DFT results

| formula | space group | system | theory | calculated direct gap Eg,dir [eV] | experiment |
|---|---|---|---|---|---|
| orthorhombic BaSi2 | - | uniaxial strain ε = -3% along [010] | DFT-PBEsol | 0.738 | BaSi2 (Pnma): smallest direct gap = 1.39 eV (film, 500 nm, 295 K, direct absorption edge from photocurrent spectrum) |
| Ba4Cu2AsP | P2/m | - | HISS | 1.399 | - |
| RaSrSTe | R3m | uniaxial strain ε = +1% along [0001] | DFT-HSE06 | 2.947 | - |
| Na2TeO4 | I4/mmm | - | r2SCAN+D3(BJ) | 2.778 | - |